HfTiMoPd (P4mm), +2.4% biaxial strain in the (001) plane / r2SCAN / lattice constant a: 3.327 Å / cell parameter along the c axis: 6.274 Å / density: 10.25 g/cm3 / average nearest-neighbour interatomic distance: 2.794 Å / minimum first-shell distance around Hf: 2.854 Å / d_max from Hf to its first coordination shell: 3.327 Å
cubic Mn4 Mo1 Ti1 (#216) / optB88-vdW (remark: doubtful: it includes the strain energy of another functional's geometry) / heat of formation: -0.18 eV per atom
Ga3Al2PSb4 (R3m), -1.2% uniaxial strain along [11-20] / MACE-MPA-0 (machine-learned potential) / strain energy Es: 0.899 meV/atom / σ_uniaxial (tensile > 0): -0.852 GPa
Sn3Si3C8 (R3m), at 3 GPa / PET-MAD-S 1.6 (machine-learned potential) / cell volume per atom: 12.0 A^3/atom
tetragonal Ge7 Pb1 (#115) / r2SCAN / calculated energy gap: 0.00 eV
YCrFeCoC (Pmmm), -3% biaxial strain in the (001) plane / LDA / density of electronic states g(E) within roughly 0.2 eV on either side of the Fermi level: 0.912 states/eV per atom / spin polarization ratio near the Fermi energy: -7.65 % / maximum local spin moment: 0.906 μ_B / strain energy Es: 30.32 meV/atom / avg. in-plane stress (+ = tension): -15.15 GPa
tetragonal lead orthogermanate (#139), with the lattice vectors of Ca₂GeO₄ / HSE06+BSE / 50th-percentile optical transition energy: 6.423 eV
orthorhombic Ge1 O1 Sr3 (#62) / PET-OMat-S+D3(BJ) (machine-learned potential) / cell volume per atom: 25.5 A^3/atom; vs measured: volume 25.73 Å³/atom (diffraction)